Calculated properties

PtPd3SiGe3 [Pm], +2% biaxial strain in the (001) plane by GGA-PBE => electronic density of states near the Fermi level (within about 0.2 eV) 0.265 states/eV per atom, E_strained − E_unstrained 7.040 meV per atom, direction-averaged in-plane stress σip (positive for tension) 3.297 GPa
cinnabar-type HgTe by r²SCAN (remark: doubtful) => ⟨ε∞⟩ 12.21; vs lab value: HgTe (phase not stated): electronic permittivity 15.2 (77 K, reflectance)
ordered CsPbCl1.5Br1.5 [Pmmm], +2.4% strain applied along the [010] axis by HSE06@PBE => calculated smallest valence-to-conduction band gap at the same k-point 2.059 eV; vs lab value: unstrained CsPbCl1.5Br1.5 (alloy, Pnma): band gap 2.6 eV (diffuse reflectance)
rock-salt YN by GGA-PBEsol (remark: without LO-TO splitting) => maximum zone-center phonon frequency (no LO-TO splitting) 193 cm⁻¹
MnCdTe2 [P-3m1] by PET-OMat-S (machine-learned potential) => mean atomic volume 27 Å3/atom
La-Hg compound LaHg3 [Pm-3m] by r²SCAN => mean atomic volume 27 Å3/atom
TiSiO4 [P2], -3% biaxial strain in the (100) plane by GGA-PBEsol => E_strained − E_unstrained 5.357 meV per atom, direction-averaged in-plane stress σip (positive for tension) -1.484 GPa
CoFe2O4 (cobalt iron oxide) [Fd-3m], under biaxial strain of +1% in the (001) plane by SevenNet-0 (machine-learned potential) => E_strained − E_unstrained 1.012 meV per atom, direction-averaged in-plane stress σip (positive for tension) 1.419 GPa
CsSrBr3 [Pnma] by DFT-LDA => direction-averaged hole mass mh (harmonic mean) 1.047 mₑ
VMoGe4 [P21/m], -3% uniaxial strain along [100] by GGA-PBE => mean atomic volume 16 Å3/atom
half-Heusler MnPtSb by vdW-DF-cx => calculated energy gap 0.0 eV
ZrW2MoN4 (zirconium tungsten molybdenum nitride) [P2/m], -3% (001) biaxial strain, out-of-plane dimension fixed by GGA-PBE => electronic density of states near the Fermi level (within about 0.2 eV) 0.388 states/eV per atom
BaCrSTe [Pmm2] by PET-OMat-S (machine-learned potential) => mean atomic volume 29 Å3/atom
CaO (calcium oxide) by GGA-PBE (remark: without LO-TO splitting) => maximum zone-center phonon frequency (no LO-TO splitting) 259 cm⁻¹; vs lab value: highest zone-centre phonon 295 cm⁻¹ (infrared dielectric response)
Ga2AlP3 (gallium aluminum phosphide) [P3m1] by SevenNet-0 (machine-learned potential) => K0 75 GPa
Ag-Ga compound Ag3Ga4 [Amm2] by r²SCAN => electronic density of states near the Fermi level (within about 0.2 eV) 0.302 states/eV per atom
SnO (tin oxide), isolated sheet, both in-plane lattice constants changed by -0.8% by GGA-PBEsol => frequency of the lowest Γ-point optical mode (negative values denote imaginary frequencies) 94.96 cm⁻¹
YSc4GaN6 [Cm], on the lattice of YSc4InN6 by HSE03 => calculated smallest valence-to-conduction band gap at the same k-point 1.436 eV
Ba2TiSnO6 [Fm-3m], at 8 GPa by GGA-PBE => frequency of the lowest Γ-point optical mode (negative values denote imaginary frequencies) 130.3 cm⁻¹
Pb2ZrSnS6 [Cm] by mBJ (remark: doubtful) => direction-averaged hole mass mh (harmonic mean) 1.490 mₑ
SnSSe, isolated sheet by GGA-PBEsol => electron affinity 5.2 eV
c-BP, under biaxial strain of +1.5% in the (001) plane by DFT-LDA => calculated energy gap 0.9 eV; vs lab value: unstrained BP (zinc blende, F-43m): band gap 1.97 eV (single crystal, 298 K, indirect, electroluminescence)
Cs2PbBrI5 [I4mm] by r²SCAN => mean atomic volume 46 Å3/atom
ordered Sn0.0625Si0.4375Ge0.5 [Cm] by r²SCAN => direction-averaged hole mass mh (harmonic mean) 0.138 mₑ
SnSi2O6 [C222] by GGA-PBE => calculated energy gap 3.2 eV
KAg2Cl3 (potassium silver chloride) [Immm] by DFT-LDA => electron effective mass 0.30 mₑ
Cr-Tl compound Cr2Tl [I4/mmm], +1% strain applied along the [001] axis by GGA-PBEsol => mean atomic volume 15 Å3/atom
PF5 [P63/mmc], shear strain of +6.75% between the [1-100] and [0001] directions by r2SCAN+D3(BJ) (remark: doubtful) => direction-averaged hole mass mh (harmonic mean) 8.430 mₑ
LuInGa2O6 (lutetium indium gallium oxide) [P-3m1] by GGA-PBE (remark: doubtful: it includes the strain energy of another functional's geometry) => heat of formation -2.2 eV atom⁻¹
CoPt2NiSi4 (cobalt platinum nickel silicide) [Pm], -3% (010) biaxial strain, out-of-plane dimension fixed by MACE-MPA-0 (machine-learned potential) => E_strained − E_unstrained 34.87 meV per atom, direction-averaged in-plane stress σip (positive for tension) -15.05 GPa
La2NiSiO6 [P4/mmm], pressurized to 3 GPa by MACE-MPA-0 (machine-learned potential) (remark: not the ground state) => mean atomic volume 11 Å3/atom
ordered AlP0.5Sb0.5 [P-4m2] by GGA-PBE (remark: without LO-TO splitting) => maximum zone-center phonon frequency (no LO-TO splitting) 371 cm⁻¹